Calculated properties

We ran r²SCAN on NiAsP [P213] and found that its mean atomic volume is 14.6 A^3/atom.
Measurements on CsAu (Pm-3m) find a volume of 38.71 Å³/atom (diffraction). We ran r²SCAN on CsAu (caesium auride) [Fm-3m] and found that its mean atomic volume is 48.1 A^3/atom.
We ran r²SCAN on Pb2GaF7 [P-1] and found that its mean atomic volume is 14.2 A^3/atom.
When ThRuSi3 [I4mm] is calculated with r2SCAN+rVV10, the mean atomic volume is 17.6 A^3/atom.
Experiment gives TaS2 (Fmm2) a volume of 35.06 Å³/atom (diffraction). When TaS2 (tantalum disulphide) [R-3m] is calculated with rev-vdW-DF2, the mean atomic volume is 19.7 A^3/atom.
We ran r²SCAN on Sr3BN3 [P63/m] and found that its mean atomic volume is 17.1 A^3/atom.
We ran r2SCAN+rVV10 on NaTlMg2Cl6 [P-31m] and found that its mean atomic volume is 26.2 A^3/atom.
When ReRh2Pt [P4mm] is calculated with r²SCAN, the mean atomic volume is 14.3 A^3/atom.
When CrTiO5 [P-1] is calculated with r2SCAN+rVV10, the mean atomic volume is 11.6 A^3/atom.
When AcBO3 [P21/m] is calculated with r2SCAN+rVV10, the mean atomic volume is 13.8 A^3/atom.
As measured, LaAg (Pm-3m) has a volume of 26.58 Å³/atom (diffraction). We ran GGA-PBE on CsCl-type LaAg [Pm-3m] and found that its mean atomic volume is 28.1 A^3/atom.
When Zr2Bi2H [P-4m2] is calculated with r2SCAN+rVV10, the mean atomic volume is 21.3 A^3/atom.
When TbPd2P2 [I4/mmm] is calculated with r²SCAN, the mean atomic volume is 16.5 A^3/atom.
We ran r²SCAN on YbPtAl [Pnma] and found that its mean atomic volume is 19.3 A^3/atom.
We ran r2SCAN+rVV10 on Ba2Bi2O5 [Pbam] and found that its mean atomic volume is 17.8 A^3/atom.
When InSb2O4Cl [P4/mmm] is calculated with r²SCAN, the mean atomic volume is 15.2 A^3/atom.
When CaZrN2 [R-3m] is calculated with r²SCAN, the mean atomic volume is 13.3 A^3/atom.
When Na3Al3(PO4)4 [C2/c] is calculated with r²SCAN, the mean atomic volume is 11.8 A^3/atom.
We ran r²SCAN on Sr3La4Cu7O21 [R3] and found that its mean atomic volume is 11.3 A^3/atom.
We ran r2SCAN+rVV10 on CuThNTe [P4/nmm] and found that its mean atomic volume is 20.0 A^3/atom.
When Pd8Ag2As [P4/mmm] is calculated with r²SCAN, the mean atomic volume is 15.8 A^3/atom.
We ran r²SCAN on YTaC2 [R-3m] and found that its mean atomic volume is 13.2 A^3/atom.
We ran r2SCAN+rVV10 on YAgTe2 [P-421m] and found that its mean atomic volume is 29.4 A^3/atom.
In experiments on UIr3 (Pm-3m), the volume is 16.28 Å³/atom (diffraction). When UIr3 [Pm-3m] is calculated with r²SCAN, the mean atomic volume is 16.4 A^3/atom.
We ran r²SCAN on LiSr2CuO4 [I4/mmm] and found that its mean atomic volume is 13.1 A^3/atom.
We ran r²SCAN on CaCeBi2O6 [P-1] and found that its mean atomic volume is 15.1 A^3/atom.
When Cs3YBi2 [Ibam] is calculated with r2SCAN+rVV10, the mean atomic volume is 51.3 A^3/atom.
When HfMoO2(PO4)2 [P4/n] is calculated with r²SCAN, the mean atomic volume is 12.0 A^3/atom.
When NiHg (P4/mmm) is measured, the volume is 13.99 Å³/atom (diffraction). When NiHg [Pm-3m] is calculated with r²SCAN, the mean atomic volume is 15.1 A^3/atom.
We ran r2SCAN+rVV10 on ScMgAu2 [Fm-3m] and found that its mean atomic volume is 18.1 A^3/atom.
We ran r2SCAN+rVV10 on TlCuO [I-4m2] and found that its mean atomic volume is 18.2 A^3/atom.
When Rb3BaAu2Sn2 [R-3m] (spin polarisation off) is calculated with GGA-PBE, the mean atomic volume is 47.1 A^3/atom.